Simulation summary

At the Boltzmann equation in r2SCAN+U level, scheelite-type SrMoO4 shows a relative coherence contribution to the lattice thermal conductivity at 300 K (r2SCAN+U) of 7 %, a ratio of maximum to minimum directional lattice thermal conductivity at 300 K from the Boltzmann transport equation with r2SCAN+U of 1.16, a κ_lat along the lowest-conductivity axis (T = 300 K, BTE, r²SCAN+U) of 3.33 W/(m K), a r2SCAN+U average phonon linewidth-to-frequency ratio at 300 K of 2.1 % and a κ_l,avg (300 K, phonon BTE, r2SCAN+U) of 3.69 W/(m K). When it is measured, the thermal conductivity is 4.04 W/(m K) (in the basal plane, 295 K, quoted from Flournoy and Brixner 1965).